KIF6 [R-3] by HSE06 -> theoretical energy band gap 4.91 eV
K3AuSeS [R3c] by r2SCAN+D3(BJ)-ATM -> ε∞ (isotropic average) 3.432, zero-frequency electronic refractive index (directional average) 1.853, Δn (ne − no) 0.342
SnCd4S2Te3 [R3m] by PBEsol (remark: without LO-TO splitting) -> highest optical phonon frequency at Γ 255 cm⁻¹
MnHgCl2 [C2/m], +2.4% biaxial strain in the (010) plane by SOGGA11-X -> magnetic moment per atom 0.00 Bohr magnetons per atom
ordered LiCl0.5Br0.5 [I-42d] by r2SCAN -> ε(0) 4.6
BaAg2HfSe3S [P1] by r2SCAN -> heat of formation -1.23 eV/atom
CaZrGeO5 [C2/c], +0.8% biaxial strain in the (001) plane by CHGNet 0.3.0 (machine-learned potential) -> volume 14.2 Å³ per atom
NaBrCl2 [R-3m] by PET-MAD-S 1.6 (machine-learned potential) (remark: doubtful: it relaxed to a cell whose proportions differ from the given one's by over 8%) -> volume 26.5 Å³ per atom
RbAuH3 [I4/mmm] by r2SCAN -> hole conductivity effective mass (directional harmonic mean) 0.416 m0, highest zone-center phonon frequency of the computed cell 1979 cm⁻¹
Ga2SbN2As [P3m1] by PET-MAD-S 1.6 (machine-learned potential) -> single-crystal elastic constant C44 36.94 GPa, ν_VRH 0.368, longitudinal sound speed in the polycrystalline material 4.498 km s⁻¹, speed of sound (shear waves, polycrystal) 2.057 km s⁻¹, Debye temperature from elastic constants 266.8 K
NbN [Fm-3m] by HSE06 -> theoretical energy band gap 0.00 eV [observed: band gap = 0 eV (a metal, no gap)]
gahnite (ZnAl2O4), -1% biaxial strain in the (001) plane by r2SCAN -> density ρ 4.659 g/cm^3, ⟨dNN⟩ 1.906 Å, min. Al–1NN distance 1.900 Å, largest Al–ligand distance in the first coordination shell 1.919 Å, strain perpendicular to the (001) plane 1.083 % [observed: unstrained ZnAl2O4 (gahnite, Fd-3m): density = 4.62 g/cm³ (298 K, specific gravity)]
ordered In0.5Ga0.25Al0.25As [P3m1] by PBEsol (remark: without LO-TO splitting) -> highest optical phonon frequency at Γ 351 cm⁻¹
BaZnO2 [Cmcm], +2% biaxial strain in the (010) plane by rigid-ion Morse (force field) -> E_strain 4.578 meV per atom, average in-plane stress (tensile positive) 2.328 GPa
Cs2PdBr3Cl [Amm2] by PBEsol -> bulk modulus B0 10 GPa
YAgCu [I4mm] by optB88-vdW -> volume 19.4 Å³ per atom
ordered ZnSnSe0.5Te1.5 [R3m] by PBEsol -> volume 25.4 Å³ per atom
ordered In0.6Al0.4P0.8Sb0.2 [Imm2] by r2SCAN -> density ρ 4.249 g/cm^3, ⟨dNN⟩ 2.492 Å, unit cell dimension a 4.131 Å, lattice parameter b 4.158 Å, c 29.32 Å, average P-site bond length (4 nearest neighbors) 2.506 Å
Zn2Si [Fm-3m], +2% biaxial strain in the (001) plane by HSE06 -> volume 17.5 Å³ per atom
RbPtO6Cl [P312], -1% uniaxial strain along [0001] by PBEsol -> E_strain 0.288 meV per atom, uniaxial stress (tension positive) -0.628 GPa
LaInTe2 [Amm2] by HSE06 -> theoretical energy band gap 0.36 eV
AuAgCl6 [P312], +2.25% shear strain between [0001] and [1-100] by MACE-MPA-0 (machine-learned potential) -> min. optical phonon freq. at Γ (imag. as negative) 57.46 cm⁻¹
Zr2TaNbGe2 [Immm], +3% biaxial strain in the (001) plane by r2SCAN (remark: without LO-TO splitting) -> highest optical phonon frequency at Γ 245 cm⁻¹
Ti3Mn [Immm] by HSE06 -> volume 15.1 Å³ per atom
AgBi3S6 [P-1], -0.8% uniaxial strain along [010] by PET-OMat-S (machine-learned potential) -> volume 25.3 Å³ per atom
FeB-type TiSi [Pnma], +1.12% shear strain between [100] and [010] by CHGNet 0.3.0 (machine-learned potential) -> E_strain 0.297 meV per atom, shear stress τ 0.652 GPa
ordered Ba0.5Ca0.5AuAg [P-3m1] by HSE06 -> volume 26.5 Å³ per atom
RhPtNiAl3 [P3m1] by PBEsol -> volume 13.2 Å³ per atom
Ca2NiPd [Immm] by LDA -> density of states within about 0.4 eV of the Fermi energy 0.434 states/eV per atom
Ir4As4TeSe3 [R3] by optB88-vdW -> volume 19.2 Å³ per atom
RuTi3CN [Amm2], on the lattice of HfTi3CN by SOGGA -> density of states within about 0.2 eV of the Fermi energy 0.733 states/eV per atom
cubic SiAs2 by PET-OMAD-S (machine-learned potential) -> longitudinal sound speed in the polycrystalline material 5.384 km s⁻¹, speed of sound (shear waves, polycrystal) 3.132 km s⁻¹, Debye temperature from elastic constants 392.8 K